Computed values

At the WC level, L10 FeNi (space group P4/mmm) shows a calculated electronic band gap of 0.00 eV.
At the GGA-PBEsol level, hexagonal FeGe (space group P6/mmm) (spins alternating (0001) planes) shows a DOS near E_F (about ±0.4 eV) of 0.804 states/eV per atom and a largest atomic spin magnetic moment of 1.471 μB. In experiments on FeGe (P6/mmm), the ordered moment is 1.6 μB (single crystal, for Fe, 4.2 K, single-crystal neutron diffraction).
At the GGA-PBEsol level, Cd3Sc2Sb4 (space group P-43m) (at 1 GPa) (remark: doubtful) shows a volume of 30.5 Å3/atom.
According to AM05, Al2GaBN4 (space group I-42m) has a calculated electronic band gap of 2.99 eV.
According to GGA-PBEsol, Cr5Te8 (space group P-3m1) (remark: doubtful: it includes the strain energy of another functional's geometry) has an enthalpy of formation of -0.13 eV per atom.
At the GGA-PBE level, GaInLu2O6 (space group P-6m2) shows a calculated electronic band gap of 2.11 eV.
According to GGA-PBEsol, Al2Cu2Ag2Au3 (space group P3m1) has an a-axis lattice constant of 4.383 Å, a lattice parameter c of 8.218 Å, a ρ_calc of 12.00 g/cc, a mean nearest-neighbour (NN) spacing of 2.628 Å, a shortest bond length from Cu to its first coordination sphere of 2.537 Å and a first-shell Cu bond distance (max.) of 3.177 Å.
According to LDA, AuPd2Ag (space group Cmmm) has a ρ_calc of 13.99 g/cc, a mean nearest-neighbour (NN) spacing of 2.712 Å, an a-axis lattice constant of 2.844 Å, a lattice constant b of 4.649 Å, a lattice parameter c of 9.292 Å and a mean bond length between the Pd site and its 10 nearest neighbours of 2.748 Å.
According to GGA-PBEsol, L12 NbRu3 (space group Pm-3m) (-0.8% biaxial strain in the (001) plane) has a volume of 14.2 Å3/atom.
At the PBE+D3(BJ) level, AlGaAsSb (space group R3m) (+2% biaxial strain in the (0001) plane) (remark: doubtful: the k-mesh, or the interpolation on it, may be too coarse; without LO-TO splitting) shows a top zone-centre optical mode of 349 1/cm.
At the GGA-PBE level, Pb2SnS3 (space group I4/mmm) (+1.5% uniaxial strain along [001]) shows an energy relative to the unstrained structure of 2.093 meV atom⁻¹ and an applied uniaxial stress (σ > 0 for tension) of 1.637 GPa.
According to GGA-PBEsol, dolomite-type CaB2SnO6 (remark: without LO-TO splitting) has a top zone-centre optical mode of 1222 1/cm.
According to GGA-PBEsol, WP (space group I4_1md) (on the lattice of TaP) has a single-crystal elastic constant C13 of 120.1 GPa, a single-crystal elastic constant C33 of 263.9 GPa, a single-crystal elastic constant C44 of 99.31 GPa, a polycrystalline Poisson's ratio ν (Hill average) of 0.265, a longitudinal wave speed c_L in a polycrystal of 5.241 km/s and a v_t (polycrystal) of 2.965 km/s.
According to PET-OMat-S (machine-learned potential), In5NP3As (space group Imm2) has a volume of 24.6 Å3/atom.
At the GGA-PBE level, Mo2Nb (space group Fmmm) shows a volume of 16.5 Å3/atom.
At the GGA-PBEsol level, Ge2N2O (space group Cmc2_1) shows an a-axis lattice constant of 9.344 Å, a lattice constant b of 5.783 Å, a lattice parameter c of 5.127 Å and a ρ_calc of 4.538 g/cc. Experimentally, it has a = 9.312, b = 5.755, c = 5.105 Å (diffraction, on the paper's own axes).